Simulation summary

formula & space group & case & functional & remark & result & lab value \\
\hline
Al3MoSi2O10 & Pm & - & hybrid DFT (HSE06) & - & computed least direct gap 3.50 eV & - \\
Mo$_2$VN$_3$ & #31 & - & DFT (r2SCAN) & - & volume 9.5 Å³ per atom & - \\
ThLaN & #129 & - & r2SCAN+rVV10 & - & volume 23.3 Å³ per atom & - \\
TiNi6Si & P4/mmm & - & DFT (r2SCAN) & - & formation energy -0.45 eV per atom & - \\
HfCuF$_2$ & #3 & - & DFT (r2SCAN) & the magnetic order is undecided & magnetic moment 0.02 μB per atom & - \\
HfBa$_3$O$_5$ & #11 & - & DFT (r2SCAN) & - & formation energy -3.22 eV per atom & - \\
SnHg$_2$Sc & #123 & - & r2SCAN+rVV10 & - & mean linear thermal expansion at 300 K in the full quasi-harmonic approximation by r2SCAN 26.8 10⁻⁶/K; share of the positive part of the expansion at 300 K that modes with a negative Grüneisen parameter cancel, by r2SCAN 0.00 % & - \\
MoAu$_2$S$_4$ & #11 & - & r2SCAN+rVV10 & - & formation energy -0.39 eV per atom & - \\
AlTlPm$_2$Li$_4$ & #166 & (01-12) surface & DFT (r2SCAN) & - & surface energy 0.98 J/m² & - \\
Ti$_5$AgLi$_{12}$Si$_6$O$_{29}$ & #8 & - & hybrid DFT (HSE06) & - & computed least direct gap 2.48 eV & - \\
AgSbS2 & P4122 & - & DFT-PBEsol & - & volume 20.8 Å³ per atom & AgSbS2 (C2/c): volume = 23.17 Å³/atom (diffraction) \\
CrAgF$_7$ & #12 & - & r2SCAN+U+rVV10 & the magnetic order is undecided & magnetic moment 0.11 μB per atom & - \\
Mo$_3$SnSiN$_5$ & #162 & - & r2SCAN+rVV10 & - & volume 12.2 Å³ per atom & - \\
AgPd$_9$Ni$_2$Te$_2$ & #123 & - & DFT (r2SCAN) & - & computed band gap 0.00 eV & - \\
ZnCrTiSe3S & P3m1 & - & r2SCAN+rVV10 & - & formation energy -1.07 eV per atom & - \\
RhCoAs & #62 & - & DFT (r2SCAN) & - & density 9.42 g/cm³; energy above competing phases 191 meV/atom; cohesive energy 4.52 eV/atom; states at Fermi level 0.36 per eV per atom & - \\
Al$_3$O$_5$ & #2 & - & DFT (r2SCAN) & - & computed least direct gap 0.73 eV & - \\
NFO & #46 & - & hybrid DFT (HSE06) & - & magnetic moment 0.00 μB per atom & NiFe2O4 (inverse spinel, Fd-3m): saturation moment per atom = 0.314 μB (0 K) \\
RhPt$_5$Ca$_6$F$_{24}$ & #2 & - & hybrid DFT (HSE06) & - & magnetic moment 0.00 μB per atom & - \\
W$_2$Ti$_3$B$_4$C$_3$ & #187 & (10-13) surface & DFT (r2SCAN) & - & surface energy 2.76 J/m² & - \\
GaCu$_3$Mn$_2$ & #166 & (01-12) surface & DFT (r2SCAN) & - & surface energy 1.90 J/m² & - \\
LaAuRuO4 & Pmc21 & - & r2SCAN+U & - & largest atomic moment 1.51 μB; magnetisation 0.00 T; size of the spin polarisation at Fermi level 0.00 %; lead of parallel spins over the best other order -95 meV per magnetic atom & - \\
InFeCeCl$_6$ & #102 & - & r2SCAN+U & - & formation energy -1.73 eV per atom & - \\
CuLuO$_3$ & #33 & - & r2SCAN+U & - & density 8.03 g/cm³; energy above competing phases 67 meV/atom & - \\
MgB$_2$C$_2$ & #64 & - & diffusion Monte Carlo on cohesion (with LDA's fixed nodes, against r2SCAN) & - & correction by diffusion Monte Carlo to the cohesive energy -0.10 eV per atom & - \\
Hf$_2$PtS$_5$ & #6 & - & r2SCAN+rVV10 & - & magnetic moment 0.00 μB per atom & - \\
SnSrO & #156 & - & DFT (r2SCAN) & - & volume 21.2 Å³ per atom & - \\
CuGe$_3$ & #194 & - & DFT (r2SCAN) & - & density 5.89 g/cm³; energy above competing phases 279 meV/atom; cohesive energy 3.60 eV/atom; states at Fermi level 0.27 per eV per atom & - \\
Mo$_2$NiO$_6$ & #12 & - & r2SCAN+U & - & density 5.86 g/cm³; energy above competing phases 111 meV/atom & - \\
Co9B & Cmcm & double counting: fixed, bands: pbesol, kelvin: 600 & PBEsol+DMFT at 600 K with a fixed double counting & - & magnetic ions' share of the states at the poorer edge of the gap by DMFT, taken as 0 if there is no gap or a wide band sets it 0.00 %; mean lasting moment of the Co atoms by DMFT 1.03 μB & - \\
Fe$_3$NS$_2$ & #44 & - & DFT (r2SCAN) & - & density 4.36 g/cm³; energy above competing phases 58 meV/atom; cohesive energy 4.47 eV/atom & - \\
MnLiTe$_2$ & #60 & - & DFT (r2SCAN) & - & magnetic moment 1.00 μB per atom & - \\